crystal; space group; functional; average volume per atom [A^3/atom]; lab value
CaZn₂; Imma; optB88-vdW; 21; -
rock salt KI; -; DFT-PBEsol; 43; volume 43.78 Å³/atom (diffraction)
calcite (CaCO₃); -; MS2; 12; volume 12.27 Å³/atom (diffraction)
AlB2-type VB2; P6/mmm; PET-OMATPES (a learned potential that was trained on r²SCAN), at its own relaxed structure and not DFT's; 8; volume 7.93 Å³/atom (295 K, diffraction)
rock salt NaH; -; revTPSS; 14; volume 14.53 Å³/atom (diffraction)
DyAs; Fm-3m; DFT-PBE; 25; volume 24.14 Å³/atom (diffraction)
Ta₄AlC₃ MAX phase; -; revPBE+D3; 12; volume 12.64 Å³/atom (293 K, diffraction)
tetragonal CsO₂; -; PET-OMat (a learned potential that was trained on PBE), at its own relaxed structure and not DFT's; 25; volume 24.55 Å³/atom (diffraction)